Simulation summary

| Compound | Space group | System | Method | Remark | Result | measured |
|---|---|---|---|---|---|---|
| HfZrTi2N4 | Pmm2 | - | GGA-PBEsol | - | electrical resistivity at 300 K 17.4 uOhm cm | - |
| Se$_2$S | C2, #5 | +2.4% biaxial strain in the (010) plane | rev-vdW-DF2 | - | strain-induced change in total energy 5.295 meV per atom; mean in-plane stress σ$_∥$ (positive = tensile) 1.432 GPa | - |
| YAlO$_3$ | Imma, #74 | - | GGA-PBEsol | - | hole eff. mass (directional harmonic avg.) 0.988 m₀; G$_{VRH}$ 103.6 GPa; Hill-averaged Young's modulus 264.8 GPa; highest Γ-point phonon frequency of the simulation cell 756.8 cm-1; ν$_{VRH}$ 0.278; aggregate compressional wave velocity V$_P$ 7.899 km/s | YAlO3 (Pnma): longitudinal speed of sound 8.13 km/s (at room temperature, from the elastic moduli and density) |
| In3PAs2 | P63mc | - | PET-MAD-S 1.6 (machine-learned potential) | - | formation energy per atom -0.37 eV atom⁻¹ | - |
| Ge$_5$SSe$_2$Te$_2$ | R$\bar{3}$m, #166 | - | PET-OMat-S (machine-learned potential) | - | B$_0$ 51 GPa | - |
| PtO$_2$ | P6$_3$mc, #186 | -1% biaxial strain in the (0001) plane | rev-vdW-DF2 | - | strain-induced change in total energy 3.246 meV per atom; mean in-plane stress σ$_∥$ (positive = tensile) -4.180 GPa | - |
| CdMgZnSSe$_2$ | Cc, #9 | +1.5% uniaxial strain along [010] | GGA-PBEsol | - | static dielectric constant 9.1 | - |
| In$_2$AlPAs$_2$ | Cm, #8 | - | r2SCAN meta-GGA | - | formation energy per atom -0.48 eV atom⁻¹ | - |
| AlB3P2As2 | Cmm2 | - | PET-OMat-S (machine-learned potential) | without LO-TO splitting | highest-frequency Γ mode without LO–TO splitting 658 cm-1 | - |
| InAl3PSb3 | R3m | -3% uniaxial strain along [11-20] | GGA-PBEsol | without LO-TO splitting | highest-frequency Γ mode without LO–TO splitting 419 cm-1 | - |
| InGaO$_3$ | Cmc2$_1$, #36 | +0.75% uniaxial strain along [100] | r2SCAN+D3(BJ) | without LO-TO splitting | highest-frequency Γ mode without LO–TO splitting 721 cm-1 | - |
| Na$_2$TeI$_6$ | P$\bar{3}$1m, #162 | - | MACE-MPA-0+D3(BJ) (machine-learned potential) | - | formation energy per atom -0.96 eV atom⁻¹ | - |
| MgZn3O4 | Cmmm | -0.8% uniaxial strain along [100] | PBE0 | - | calculated E$_g$ (direct) 3.874 eV | MgZn3O4 (alloy, P63mc): band gap 3.83 eV (film, optical absorption) |
| Sr$_4$SnTe$_5$ | I4/mmm, #139 | -1.5% uniaxial strain along [001] | GGA-PBEsol | doubtful | average ε$_∞$ 10.68; n$_∞$ (orientational average) 3.267 | - |
| Sr$_2$PbO$_4$ | I4/mmm, #139 | - | r2SCAN meta-GGA | - | calculated E$_g$ (direct) 2.299 eV | Sr2PbO4 (Pbam): optical gap 1.75 eV (roughly, at room temperature, by diffuse reflectance, on a powder) |
| Ta$_3$WO$_6$ | R3, #146 | - | HSE06 hybrid DFT | - | calculated E$_{gap}$ 0.00 eV | - |
| Hf$_3$TiCN$_3$ | P3m1, #156 | - | PET-OMat-S (machine-learned potential) | - | G$_{VRH}$ 136.5 GPa; Hill-averaged Young's modulus 343.1 GPa; stiffness matrix element C11 454.9 GPa; stiffness matrix element C12 147.9 GPa; stiffness matrix element C13 97.40 GPa; stiffness matrix element C33 523.4 GPa | - |
| ScHfAg$_4$ | P4/mmm, #123 | - | AM05 | - | mean atomic volume 17.9 Å³/atom | - |
| CdCoCu$_4$O$_6$ | Pmm2, #25 | - | GGA-PBEsol | not the ground state | mean atomic volume 10.8 Å³/atom | - |
| LaCuGa$_2$Al$_4$ | P4/mmm, #123 | - | PET-MAD-S 1.6 (machine-learned potential) | - | G$_{VRH}$ 49.18 GPa; Hill-averaged Young's modulus 122.8 GPa; stiffness matrix element C11 142.2 GPa; stiffness matrix element C12 33.95 GPa; stiffness matrix element C13 60.00 GPa; stiffness matrix element C33 145.8 GPa | - |
| Pb$_3$GeO$_6$ | R$\bar{3}$, #148 | on the lattice of Pb3SnO6 | TASK | - | calculated E$_g$ (direct) 1.073 eV | - |
| FrOsF6 | R-3m | - | mBJ | - | maximum spin magnetic moment on a single atom 2.590 μ_B | - |
| Sc$_2$Te | P4/nmm, #129 | - | AM05 | - | average DOS within approximately ±0.2 eV of the Fermi level 0.999 states/eV per atom; G$_{VRH}$ 34.96 GPa; Hill-averaged Young's modulus 87.70 GPa; stiffness matrix element C11 101.7 GPa; stiffness matrix element C12 56.17 GPa; stiffness matrix element C13 46.84 GPa | - |
| Hf2PdPt3 | P4mm | on the lattice of Hf2PdAu3 | r2SCAN+D3(BJ)+SOC | - | average DOS within approximately ±0.2 eV of the Fermi level 0.565 states/eV per atom | - |
| In6AsPS4 | C2/m | - | r2SCAN+SOC | - | mean atomic volume 22.0 Å³/atom | - |
| HfPbGe$_2$O$_8$ | P2/m, #10 | on the lattice of HfSnGe2O8 | HSE06 hybrid DFT | - | calculated E$_{gap}$ 2.58 eV | - |
| Ir2CoCuAl4 | C222 | - | GGA-PBEsol | - | lowest Γ-point phonon frequency excluding acoustic modes (imaginary reported as negative) 91.04 cm-1 | - |
| B19 VPt | Pmma, #51 | -1.6% uniaxial strain along [010] | GGA-PBEsol | - | average DOS within approximately ±0.2 eV of the Fermi level 0.953 states/eV per atom; mean Fermi speed 3.250 10⁵ m/s; strain-induced change in total energy 6.024 meV per atom; σ (uniaxial, tension positive) -8.829 GPa | - |
| Pb$_2$CdSTe$_2$ | P$\bar{3}$m1, #164 | - | GGA-PBEsol | doubtful: the gap is so narrow that the bands may be inverted | conduction-band effective mass 0.19 m₀ | - |
| SrTa2O6 | P4/mmm | - | GAM | - | formation energy per atom -2.56 eV atom⁻¹ | - |
| Sc$_3$GaO | Pmmm, #47 | - | r2SCAN meta-GGA | doubtful | electron-phonon interaction constant lambda 0.310; conduction-electron mean free path at room temperature 5.905 nm | - |
| LaPdAs | I4$_1$md, #109 | - | SevenNet-0 (machine-learned potential) | - | G$_{VRH}$ 20.52 GPa; Hill-averaged Young's modulus 57.29 GPa; stiffness matrix element C11 114.3 GPa; stiffness matrix element C12 70.92 GPa; stiffness matrix element C13 80.61 GPa; stiffness matrix element C33 141.1 GPa | - |